First-principles data

Crystal; Space group; System; Method; Remark; V/N [Å^3/atom]; experiment
GaBP2; P3m1; +1% uniaxial strain along [0001]; revPBE; -; 16.7; -
GaSbP2; P-4m2; -; PBEsol; -; 24.2; -
GeSi5N8; I-4; -2% uniaxial strain along [110]; PET-MAD-S 1.6 (machine-learned potential); -; 9.7; -
rock-salt InTe; -; -; PBEsol; -; 29.1; volume = 29.22 Å³/atom (diffraction)
cubic perovskite CsSrF3; -; -; PBEsol; doubtful; 21.3; -
CoNiSi4; R-3m; -2% biaxial strain in the (0001) plane; r2SCAN; -; 12.3; -
TiMoAl4; Amm2; -; r2SCAN; -; 15.3; -
SrZrO3; P4/mbm; -; rigid-ion Morse (force field); -; 14.1; SrZrO3 (Pnma): volume = 13.79 Å³/atom (diffraction)
La4Ni3O10; I4/mmm; -; PBE+U; -; 12.4; La4Ni3O10 (Cmce): volume = 12.16 Å³/atom (diffraction)
B2 CoAl; -; -; PBEsol; -; 11.2; -
CuH2AsO4; Pna2_1; -0.5% uniaxial strain along [010]; PBE; -; 12.9; -
CoPt2NiSi4; Pm; -3% uniaxial strain along [001]; PBE; -; 13.5; -
Ga3B2N5; I-4m2; -; r2SCAN; -; 9.0; -
In4P3Cl3; Cm; -; MACE-MPA-0 (machine-learned potential); -; 26.4; -
PbSn2SSe2; P-3m1; -3.6% biaxial strain in the (11-20) plane; PBEsol; -; 24.8; -
K2VNbO6; P4/mmm; -; PBEsol; -; 11.8; -
Na2O; Pn-3m; -; revPBE+D3(BJ); -; 21.0; Na2O (Fm-3m): volume = 14.25 Å³/atom (diffraction)
Y2OTe2; P-6m2; -1% uniaxial strain along [0001]; PBE; -; 27.8; -
In2GaAlO6; R3; -1.5% biaxial strain in the (0001) plane; PBEsol; -; 10.5; -
Mg; I4/mmm; -; PET-OMAD-S (machine-learned potential); -; 22.4; Mg (P63/mmc): volume = 23.79 Å³/atom (diffraction)
MoSTe; P6_3mc; -; LDA; -; 19.9; -
ordered Ba0.5Ca0.5Mg2P2; P2/m; -; PBEsol; -; 22.9; -
ordered Sc0.5In0.5N; R-3m; -; r2SCAN; -; 12.0; -
In4ISe2S; Cm; -; LDA; -; 27.4; -
BaPbNb2O6; P4mm; +2% biaxial strain in the (001) plane; PBEsol; -; 13.8; -
Te; C2/m; -; r²SCAN+D3(BJ); doubtful: it relaxed to a cell whose proportions differ from the given one's by over 8%; 31.9; Te (P3221): volume = 33.77 Å³/atom (diffraction)
ScGe2SbTe5; P3m1; -0.8% uniaxial strain along [1-100]; rev-vdW-DF2; -; 29.0; -
ordered MnS0.5Te0.5; P3m1; -; PET-OMat-S (machine-learned potential); not the ground state; 26.6; -
W2MoO9; Cmmm; -; PBEsol; -; 14.9; -
wurtzite ZnS; P63mc; -1% biaxial strain in the (0001) plane; PBE; -; 19.9; unstrained ZnS (P63mc): volume = 19.81 Å³/atom (diffraction)
MnZnOTe; P3m1; -2% biaxial strain in the (0001) plane; CHGNet 0.3.0 (machine-learned potential); doubtful: it relaxed to a cell whose proportions differ from the given one's by over 8%; 20.1; -
BP; P6_3/mmc; -1% uniaxial strain along [1-100]; vdW-DF-cx; -; 15.6; unstrained BP (F-43m): volume = 11.68 Å³/atom (diffraction)